First-principles data

compound & space group & system & functional & atomic volume [A^3/atom] & observed \\
\hline
PbSnAs2 & R3m & - & SevenNet-l3i5+D3(BJ) (machine-learned potential) & 33.3 & - \\
monoclinic In₂V₂O₃S₃ & #5 & spins alternating (100) planes & GGA-PBE & 17.0 & - \\
tetragonal MnCoPt & #107 & - & GGA-PBEsol & 12.6 & - \\
buetschliite (K₂CaC₂O₆) & - & -3% biaxial strain in the (10-10) plane & MACE-MPA-0 (machine-learned potential) & 14.0 & unstrained K2CaC2O6 (R-3m): volume = 13.83 Å³/atom (diffraction) \\
rhombohedral cesium germanium bromide & #160 & -1% biaxial strain in the (0001) plane & PET-OMAD-S (machine-learned potential) & 33.1 & - \\
altaite (lead telluride) & - & - & GGA-PBE & 35.2 & volume = 33.60 Å³/atom (diffraction) \\
cubic gallium antimonide & - & -1.5% uniaxial strain along [111] & GGA-PBEsol & 28.3 & - \\
tetragonal lithium peroxide & #131 & - & GGA-PBEsol & 10.4 & LiO (P63/mmc): volume = 8.47 Å³/atom (diffraction) \\
rhombohedral KSnS₂ & #166 & +1% uniaxial strain along [0001] & GGA-PBE & 26.7 & unstrained KSnS2 (R-3m): volume = 24.89 Å³/atom (diffraction) \\
cubic Rb₂AuGaF₆ & #225 & - & GGA-PBEsol & 16.6 & - \\
monoclinic NiP2 & C2/c & - & GGA-PBE & 14.9 & volume = 14.59 Å³/atom (diffraction) \\
tetragonal KMgScN₂ & #115 & at 3 GPa & GGA-PBEsol & 17.7 & - \\
ZrRuN2 & P3m1 & at 10 GPa & r²SCAN & 11.1 & - \\
rhombohedral Li₂TaOsO₆ & #146 & - & GGA-PBE & 10.6 & - \\
orthorhombic HfZr₂VO₈ & #38 & - & CHGNet 0.3.0 (machine-learned potential) & 11.3 & - \\
trigonal MoSiC₂ & #156 & - & LDA & 11.2 & - \\